Calculated properties

Ag2In2TeS3 (space group C2) by r2SCAN+rVV10 -> volume per atom 26.3 Å³ per atom
NdNbO4 (space group C2/c) by DFT (r2SCAN) -> volume per atom 13.4 Å³ per atom; vs measured: volume = 13.14 Å³/atom (diffraction)
Mg15ZnB144N16 (space group R3m) by DFT (r2SCAN) -> volume per atom 7.9 Å³ per atom
Ga8Sb7N (space group F-43m) by r2SCAN+rVV10 -> volume per atom 25.9 Å³ per atom
Ag4In3Ga(SeO4)8 (space group C2/m) by r2SCANh -> volume per atom 14.2 Å³ per atom
MoMn8Ni9Al18 (space group C2/m) by DFT (r2SCAN) -> volume per atom 12.8 Å³ per atom
Pb7Sn8NbTe16 (space group Cm) by r2SCANh -> volume per atom 33.6 Å³ per atom
Ca2GaSbN4 (space group Pmn21) by hybrid DFT (HSE06) -> volume per atom 15.3 Å³ per atom
Cu32MgHg15O64 (space group I-4) by DFT (PBEsol) -> volume per atom 10.9 Å³ per atom
V36Rh17PdC18 (space group P-6m2) by DFT (r2SCAN) -> volume per atom 11.4 Å³ per atom
ZnZrCl6 (space group P-31c) by r2SCAN+rVV10 -> volume per atom 24.8 Å³ per atom
Ga7BN8 (space group Cm) by DFT (r2SCAN) -> volume per atom 10.6 Å³ per atom
Rh26Pd39C (space group R-3), nonmagnetic calculation by DFT (r2SCAN) -> volume per atom 14.3 Å³ per atom
PrNiBi (space group F-43m) by DFT (r2SCAN) -> volume per atom 24.4 Å³ per atom
In3GaSb4 (space group P-43m) by hybrid DFT (HSE06) -> volume per atom 33.5 Å³ per atom
La2Zn5In (space group Amm2) by DFT (r2SCAN) -> volume per atom 21.3 Å³ per atom